Computed values

[r2SCAN+D3(BJ)] ScSbSe2Te (R3m, no. 160): volume = 26.9 Å3/atom
[PBEsol] La2TiRuO6 (P4/mmm): density of electronic states g(E) within roughly 0.2 eV on either side of the Fermi level = 0.296 states/eV per atom
[WC] m-HfO2: theoretical band gap Eg = 3.89 eV; vs experimental value: band gap = 5.9 eV
[vdW-DF2] GaSe, 2D sheet, biaxially strained in plane by +0.75% (remark: without LO-TO splitting): highest-frequency Γ mode without LO–TO splitting = 275 cm^-1
[LDA] Y3Al2 (P4_2/mnm, no. 136), uniaxial strain ∥ [001]: -1.2%: theoretical band gap Eg = 0.00 eV
[LDA] ZrSnSe4 (P-3m1, no. 164), fixed VSnSe4 cell: density of electronic states g(E) within roughly 0.2 eV on either side of the Fermi level = 0.173 states/eV per atom
[PBEsol] Ga4Al2P3N3 (Pm, no. 6) (remark: without LO-TO splitting): highest-frequency Γ mode without LO–TO splitting = 674 cm^-1
[TPSS] Sr2TiRuO6 (I4/m, no. 87): theoretical band gap Eg = 0.00 eV